Computed values

When Mg<sub>5</sub>Se<sub>2</sub>Te<sub>3</sub> (R-3m, rhombohedral) is calculated with LDA, the volume per atom is 22.9 Å³/atom.
When rock-salt BaTe is calculated with LDA, the K<sub>0</sub> is 35 GPa. Experiment gives it a bulk modulus of 29.4 GPa (high-pressure x-ray diffraction).
When TaNb4C5 (R-3m) is calculated with PBE, the volume per atom is 11.3 Å³/atom.
When rhombohedral CrCl<sub>3</sub> (R-3, rhombohedral) is calculated with rVV10, the maximum spin magnetic moment on a single atom is 2.584 μ_B. When it is measured, the ordered moment is 2.86 μB (for Cr, at 5.5 K, by neutron diffraction, on a single crystal).
When SnSrHf2O6 (P4/mmm) is calculated with r²SCAN, the m<sub>e</sub>* is 0.85 m₀.
When GaSc<sub>3</sub>O<sub>6</sub> (R3, rhombohedral) (+2% (0001) biaxial strain) is calculated with PBEsol, the volume per atom is 11.3 Å³/atom.
We ran r2SCAN+D3(BJ) on HfZrTa<sub>2</sub>Te<sub>8</sub> (P2/m, monoclinic) and found that its ΔE<sub>f</sub> is -0.68 eV per atom.
When Si2GeO6 (C2) (-0.8% biaxial strain in the (010) plane) is calculated with rigid-ion Morse (force field), the lowest optical-branch frequency at the BZ center (negative for an imaginary mode) is 143.7 cm-1.
When Zr<sub>2</sub>Ta<sub>3</sub>C<sub>2</sub>N<sub>3</sub> (I4mm, tetragonal) is calculated with MACE-MPA-0 (machine-learned potential), the volume per atom is 11.5 Å³/atom.
When Ge<sub>3</sub>SnO<sub>8</sub> (P2/m, monoclinic) is calculated with r²SCAN, the theoretical minimum direct band gap is 2.007 eV.
We ran LDA on RuMo (P-6m2, hexagonal) and found that its DOS within ~0.2 eV of E<sub>F</sub> is 0.894 states/eV per atom, its mean carrier speed at the Fermi energy is 5.150 10⁵ m/s, its Drude plasma energy ħω_p averaged over directions is 7.375 eV, its ħω_p,ab is 7.694 eV, its Drude plasma energy ħω_p along the c axis is 6.692 eV and its orientation-averaged ρλ product is 5.815 10⁻¹⁶ Ω m².
When CaZrO<sub>2</sub>Se (P4/mmm, tetragonal) is calculated with PBE, the elastic modulus C<sub>33</sub> is 139.1 GPa, the elastic modulus C<sub>44</sub> is 29.06 GPa, the Poisson's ratio (Hill) is 0.263, the longitudinal acoustic velocity (polycrystalline average) is 6.449 km/s, the polycrystalline transverse sound velocity is 3.660 km/s and the elastic Debye temperature θ<sub>D</sub> is 455.0 K.